Within HSE, triclinic BiRhF8 (bismuth rhodium fluoride) (P-1, triclinic) is found to have a theoretical lowest direct bandgap of 2.17 eV.

Within r2SCAN+rVV10, tetragonal CaLa4N4H (I4/m, tetragonal) is found to have a cell volume per atom of 17.9 Å³ per atom.

NbN on GaN with an interlayer of nine aluminum nitride planes followed by one indium nitride plane (strain −0.4%, indium in plane no. 5 of the channel) was studied in GGA-PBEsol (remark: planes in order from the GaN), where its 2DEG sheet density equals 16.9 10¹²/cm², its average barrier height equals 1.95 eV, its minimum nitride-plane buckling equals 0.57 Å, its 2DEG depth equals 9.77 Å and its intersubband spacing equals 0.889 eV.

the H3C–Si(O)–Si–OCH3 surface dimer under +1% strain was studied in GGA-PBE, where its sum of the strain and steric energies equals 1.14 eV per dimer and its ionization potential equals 4.13 eV.

perovskite BaZrS3 (Pnma, orthorhombic) was studied in HSE, where its theoretical lowest direct bandgap equals 1.80 eV. Measurements on it find a band gap of 1.81 eV (distorted perovskite, ceramic, 300 K, photoluminescence).

Within r²SCAN, BaSrO2 (P4mm) is found to have a heat of formation of -2.83 eV atom⁻¹.

Within r2SCAN+rVV10, chalcopyrite MgSnAs2 is found to have a density of 4.44 g/cm3, an energy relative to competing phases of -27 meV per atom and a cohesive energy per atom of 3.25 eV atom⁻¹.

Within r²SCAN, the (112) face of tetragonal intermetallic ZrIr4AuAl2 (P4/mmm, tetragonal) is found to have a surface energy of 2.16 J/m².